Within DFT-r2SCAN, HZO in Pc is found to have a calculated smallest valence-to-conduction band gap at the same k-point of 4.728 eV.
Within DFT-r2SCAN, HfWO5 in I4mm (at the lattice parameters of VWO5) is found to have a mean distance to the closest neighbouring atom of 1.798 Å and a mean bond length between the Hf site and its 5 nearest neighbours of 1.901 Å.
Within DFT-PBEsol, CoCuAl2 in P4/mmm (at 4 GPa) is found to have a D(E) averaged from about 0.2 eV below to about 0.2 eV above E_F of 0.479 states/eV per atom, an average electron speed at the Fermi level of 4.668 10⁵ m/s, a spin polarization near E_F of 3.54 % and a highest spin moment of any atom of 0.284 μ_B.
Hf3S4Se2 in P-3m1 was studied in SevenNet-0+D3(BJ) (machine-learned potential) (remark: without LO-TO splitting), where its highest optical phonon frequency at Γ equals 334 cm^-1.
NaYBi6 in P4/mmm (at 4.5 GPa) was studied in DFT-PBEsol, where its volume equals 27.0 Å³ per atom.
SnSiC2 in P63mc was studied in DFT-PBE, where its effective mass of electrons equals 0.32 m_e.
CuInClBr in Amm2 was studied in optB88-vdW, where its average electron speed at the Fermi level equals 2.471 10⁵ m/s.
Within DFT-PBEsol, HfVO4 in Pc (at 7.5 GPa) is found to have a lattice constant a of 4.842 Å, a b lattice parameter of 4.784 Å, a cell parameter along the c axis of 5.236 Å, a mass density of 8.087 g/cc, a mean distance to the closest neighbouring atom of 1.882 Å and a mean bond length between the V site and its 7 nearest neighbours of 2.087 Å.
Au in Fm-3m (at 2 GPa) was studied in PW91, where its D(E) averaged from about 0.2 eV below to about 0.2 eV above E_F equals 0.290 states/eV per atom and its average electron speed at the Fermi level equals 13.35 10⁵ m/s.
Within PET-OMat-S+D3(BJ) (machine-learned potential), ScInN2 in P3m1 ((0001) in-plane biaxial strain of -1.5%) is found to have an E_strained − E_unstrained of 4.699 meV/atom and an average in-plane normal stress (+ tensile, − compressive) of -3.408 GPa.
SnGeSe2 in Pmn21 (+1.6% biaxial strain in the (010) plane) was studied in WC, where its calculated smallest valence-to-conduction band gap at the same k-point equals 0.841 eV.
WMoSe4 in P-6m2 ((0001) in-plane biaxial strain of +0.8%) was studied in GW (G₀W₀@LDA), where its calculated VBM–CBM gap equals 1.23 eV. Experiment gives Mo0.5W0.5Se2 (monolayer, P63/mmc) an optical gap of 1.57 eV (monolayer, 300 K, photoluminescence).
Ru4Ge3C in R3 (+1.5% uniaxial strain along [0001]) was studied in revTPSS, where its volume equals 13.4 Å³ per atom.
Within DFT-PBE, Ca2HfZrO6 in P4/mmm is found to have a volume of 14.0 Å³ per atom.
A two-dimensional (2D) nanosheet of tin dioxide was studied in DFT-r2SCAN, where its mean distance to the closest neighbouring atom equals 2.096 Å, its vertical distance between the top and bottom atoms equals 1.988 Å, its lattice constant a equals 3.196 Å and its mean bond length between the Sn site and its 6 nearest neighbours equals 2.096 Å.
Within PBE0@PBE, WMo3Se8 in P-6m2 ((0001) in-plane biaxial strain of +1%) is found to have a calculated smallest valence-to-conduction band gap at the same k-point of 2.505 eV.